Computed values

In the lab, TiGe2 (Fddd) shows a = 8.618, b = 5.037, c = 8.796 Å (powder XRD, on the paper's own axes). In the lab, unstrained TiGe2 (TiSi2 type, Fddd) shows a density of 6.69 g/cm³ (X-ray). With r²SCAN, we obtain for TiSi2-type titanium digermanide (uniaxial strain ε = -1.5% along [010]) a lattice parameter a of 5.044 Å, a b-axis lattice constant of 8.493 Å, a c-axis lattice parameter of 8.759 Å, a volumetric mass density of 6.838 g/cm^3, an average nearest-neighbor distance of 2.621 Å and a minimum first-shell coordination distance d_min of Ge of 2.621 Å.
With HSE, we obtain for Cu4Cd2SnSiS2Se6 [Cm] a lattice parameter a of 11.11 Å, a b-axis lattice constant of 8.141 Å, a c-axis lattice parameter of 8.105 Å, a volumetric mass density of 5.271 g/cm^3, an average nearest-neighbor distance of 2.358 Å and a β angle of the conventional unit cell of 90.49 degrees.
Experiment gives C18H10Cl2O2S2 (P-1) a = 3.861, b = 8.825, c = 11.232 Å (single crystal, 130 K, single-crystal X-ray diffraction, on the paper's own axes). With r2SCAN+D3(BJ), we obtain for C18H10Cl2O2S2 [P-1] (8 GPa) a lattice parameter a of 3.376 Å, a b-axis lattice constant of 8.189 Å, a c-axis lattice parameter of 10.68 Å, a volumetric mass density of 2.224 g/cm^3, an average nearest-neighbor distance of 1.259 Å and a minimum first-shell coordination distance d_min of O of 1.225 Å.
With r²SCAN, we obtain for PdAuBi2 [P-3m1] (2 GPa) a lattice parameter a of 4.419 Å, a c-axis lattice parameter of 5.609 Å, a volumetric mass density of 12.62 g/cm^3, an average nearest-neighbor distance of 2.829 Å and an average Bi-site bond length (6 nearest neighbors) of 2.914 Å.
With r²SCAN, we obtain for PbSrTi2O6 [P4/mmm] (6 GPa) a lattice parameter a of 3.887 Å, a c-axis lattice parameter of 7.780 Å, a volumetric mass density of 6.873 g/cm^3 and an average nearest-neighbor distance of 2.100 Å.
With r2SCAN+D3(BJ), we obtain for SeO2Cl2 [Fdd2] (2 GPa) a lattice parameter a of 9.760 Å, a b-axis lattice constant of 13.52 Å, a c-axis lattice parameter of 6.011 Å, a volumetric mass density of 3.046 g/cm^3, an average nearest-neighbor distance of 1.818 Å and a minimum first-shell coordination distance d_min of Se of 1.604 Å.
Calculations on RbBaHgBi [F-43m] with HSE yield a lattice parameter a of 8.589 Å, a volumetric mass density of 6.630 g/cm^3 and an average nearest-neighbor distance of 3.719 Å.
With GGA-PBEsol, we obtain for CoNiInSb [Pmma] ((100)-plane biaxial strain: +3%) a lattice parameter a of 4.854 Å, a b-axis lattice constant of 4.067 Å, a c-axis lattice parameter of 6.999 Å, a volumetric mass density of 8.513 g/cm^3, an average nearest-neighbor distance of 2.520 Å and a minimum first-shell coordination distance d_min of Ni of 2.427 Å.
Calculations on Ca4ZnO5 [I4] ((001)-plane biaxial strain: +1%) with HSE yield a lattice parameter a of 7.481 Å, a c-axis lattice parameter of 4.757 Å, a volumetric mass density of 3.813 g/cm^3, an average nearest-neighbor distance of 2.265 Å, a minimum first-shell coordination distance d_min of Zn of 2.067 Å and a longest Zn bond length in the first coordination shell of 2.281 Å.
Calculations on CsRbV2F8 [P4/nmm] with PBE+U yield a lattice parameter a of 7.940 Å and a c-axis lattice parameter of 6.613 Å.
Experiment gives BeTe (zincblende, F-43m) a density of 5.09 g/cm³ (calculated (X-ray) density). With r²SCAN, we obtain for BeTe [P42/mnm] a lattice parameter a of 6.889 Å, a c-axis lattice parameter of 4.016 Å, a volumetric mass density of 4.760 g/cm^3 and an average nearest-neighbor distance of 2.430 Å.
In the lab, Pu2Co (P-62m) shows a = 7.762, c = 3.649 Å (Fe2P type) and a density of 14 g/cm³ (Fe2P type, X-ray). Calculations on Pu2Co [P-62m] with GGA-PBEsol yield a lattice parameter a of 6.933 Å, a c-axis lattice parameter of 4.170 Å, a volumetric mass density of 15.70 g/cm^3, an average nearest-neighbor distance of 2.682 Å, a minimum first-shell coordination distance d_min of Pu of 2.578 Å and a longest Pu bond length in the first coordination shell of 3.642 Å.
Measurements on LaCrGe3 (P63/mmc) find a = 6.2, c = 5.766 Å (single crystal, 295 K, single-crystal X-ray diffraction). Calculations on LaCrGe3 [P6_3/mmc] with GGA-PBE yield a lattice parameter a of 6.211 Å and a c-axis lattice parameter of 5.755 Å.
Calculations on tristrontium tungstate [C2/m] with r²SCAN yield a lattice parameter a of 10.12 Å, a b-axis lattice constant of 5.916 Å, a c-axis lattice parameter of 6.000 Å, a volumetric mass density of 6.019 g/cm^3, an average nearest-neighbor distance of 2.100 Å and a β angle of the conventional unit cell of 123.6 degrees.
With r²SCAN, we obtain for GaBP2 [P3m1] ((11-20)-plane biaxial strain: -1.6%) a lattice parameter a of 3.473 Å, a c-axis lattice parameter of 11.65 Å, a volumetric mass density of 3.845 g/cm^3, an average nearest-neighbor distance of 2.078 Å, a minimum first-shell coordination distance d_min of Ga of 2.227 Å and a longest Ga bond length in the first coordination shell of 2.308 Å.
Calculations on Cs2TeO2F4 [I4/mmm] with HSE (remark: doubtful: two programs disagree under PBEsol) yield a lattice parameter a of 6.324 Å, a c-axis lattice parameter of 10.10 Å, an average nearest-neighbor distance of 2.183 Å, a minimum first-shell coordination distance d_min of F of 1.941 Å and a longest F bond length in the first coordination shell of 1.941 Å.
With r²SCAN, we obtain for In5Ga3Sb8 [C2/m] a lattice parameter a of 14.87 Å, a b-axis lattice constant of 8.369 Å, a c-axis lattice parameter of 7.213 Å, a volumetric mass density of 6.891 g/cm^3, an average nearest-neighbor distance of 2.928 Å and a β angle of the conventional unit cell of 109.3 degrees.
Calculations on Ni2Cu4SnSb7 [Pm] with r²SCAN yield a lattice parameter a of 7.301 Å, a b-axis lattice constant of 4.196 Å, a c-axis lattice parameter of 9.605 Å, a volumetric mass density of 7.849 g/cm^3, an average nearest-neighbor distance of 2.614 Å and a β angle of the conventional unit cell of 105.1 degrees.
With r²SCAN, we obtain for SrCu2O4 [I41/a] a lattice parameter a of 5.962 Å, a c-axis lattice parameter of 9.498 Å, a volumetric mass density of 5.483 g/cm^3 and an average nearest-neighbor distance of 1.940 Å.
Calculations on TiZr2C2 [Immm] (+2% biaxial strain in the (001) plane) with r²SCAN yield a lattice parameter a of 3.289 Å, a b-axis lattice constant of 4.802 Å, a c-axis lattice parameter of 9.437 Å, a volumetric mass density of 5.667 g/cm^3, an average nearest-neighbor distance of 2.241 Å and a minimum first-shell coordination distance d_min of Ti of 2.235 Å.
With HSE, we obtain for Mg2Ti2Ir2InAl [P-4m2] ((001)-plane biaxial strain: +1%) a lattice parameter a of 4.478 Å, a c-axis lattice parameter of 6.272 Å, a volumetric mass density of 8.855 g/cm^3, an average nearest-neighbor distance of 2.707 Å, a minimum first-shell coordination distance d_min of Ti of 2.680 Å and a longest Ti bond length in the first coordination shell of 3.166 Å.
Experimentally, Nb3Au2 (I4/mmm) has a = 3.38, c = 15.18 Å (diffraction). Calculations on Nb3Au2 [I4/mmm] with r²SCAN yield a lattice parameter a of 3.400 Å, a c-axis lattice parameter of 15.28 Å, a volumetric mass density of 12.64 g/cm^3, an average nearest-neighbor distance of 2.843 Å, a minimum first-shell coordination distance d_min of Au of 2.841 Å and a longest Au bond length in the first coordination shell of 3.400 Å.
Calculations on Ge2SnSiO8 [Pmmm] (uniaxial strain ε = -1% along [001]) with r²SCAN yield a lattice parameter a of 2.925 Å, a b-axis lattice constant of 6.243 Å, a c-axis lattice parameter of 6.297 Å, a volumetric mass density of 6.065 g/cm^3, an average nearest-neighbor distance of 1.856 Å and a minimum first-shell coordination distance d_min of O of 1.747 Å.
Calculations on TiTaRe3 [Fmm2] (5 GPa) with r²SCAN yield a lattice parameter a of 3.107 Å, a b-axis lattice constant of 4.493 Å, a c-axis lattice parameter of 21.78 Å, a volumetric mass density of 17.20 g/cm^3, an average nearest-neighbor distance of 2.658 Å and a minimum first-shell coordination distance d_min of Ta of 2.713 Å.
With r²SCAN, we obtain for Ti4VN4 [I4/m] a lattice parameter a of 6.564 Å, a c-axis lattice parameter of 4.250 Å, a volumetric mass density of 5.413 g/cm^3 and an average nearest-neighbor distance of 2.028 Å.
With r²SCAN, we obtain for Hf2SnO [Fdd2] (6 GPa) a lattice parameter a of 5.627 Å, a b-axis lattice constant of 9.485 Å, a c-axis lattice parameter of 10.47 Å, a volumetric mass density of 11.69 g/cm^3, an average nearest-neighbor distance of 2.311 Å and a minimum first-shell coordination distance d_min of Sn of 3.037 Å.
Calculations on CsKCu2C4 [P4/mmm] ((001)-plane biaxial strain: +1%) with HSE yield a lattice parameter a of 4.685 Å, a c-axis lattice parameter of 19.82 Å, a volumetric mass density of 2.651 g/cm^3, an average nearest-neighbor distance of 1.928 Å, a minimum first-shell coordination distance d_min of Cs of 3.369 Å and a longest Cs bond length in the first coordination shell of 3.371 Å.
Calculations on ScZrRuIn [P4mm] with r²SCAN yield a lattice parameter a of 3.249 Å, a c-axis lattice parameter of 7.409 Å, a volumetric mass density of 7.474 g/cm^3 and an average nearest-neighbor distance of 2.867 Å.
Calculations on Co2PtNi3 [P3m1] with GGA-PBEsol yield a lattice parameter a of 2.554 Å, a c-axis lattice parameter of 12.17 Å, a volumetric mass density of 11.81 g/cm^3, an average nearest-neighbor distance of 2.459 Å, a minimum first-shell coordination distance d_min of Pt of 2.554 Å and a longest Pt bond length in the first coordination shell of 2.639 Å.
Calculations on In2Al4PSb5 [Cm] (-3.6% biaxial strain in the (001) plane) with HSE yield a lattice parameter a of 21.86 Å, a b-axis lattice constant of 4.217 Å, a c-axis lattice parameter of 7.692 Å, a volumetric mass density of 4.828 g/cm^3, an average nearest-neighbor distance of 2.554 Å and a minimum first-shell coordination distance d_min of P of 2.346 Å.
Calculations on LaCu3O4 [Pm-3n] (12 GPa) with r²SCAN yield a lattice parameter a of 5.622 Å, a volumetric mass density of 7.356 g/cm^3, an average nearest-neighbor distance of 2.043 Å, a minimum first-shell coordination distance d_min of La of 2.434 Å, a longest La bond length in the first coordination shell of 2.434 Å and a volume strain εV of -6.128 %.
Experiment gives Mo3Al2C (P4132) a = 6.862 Å (β-Mn type, polycrystal, synthesized at 4 GPa, measured at ambient pressure, powder XRD). With r²SCAN, we obtain for β-Mn-type Mo3Al2C a lattice parameter a of 6.857 Å, a volumetric mass density of 7.290 g/cm^3, an average nearest-neighbor distance of 2.285 Å, a minimum first-shell coordination distance d_min of Mo of 2.152 Å and a longest Mo bond length in the first coordination shell of 2.152 Å.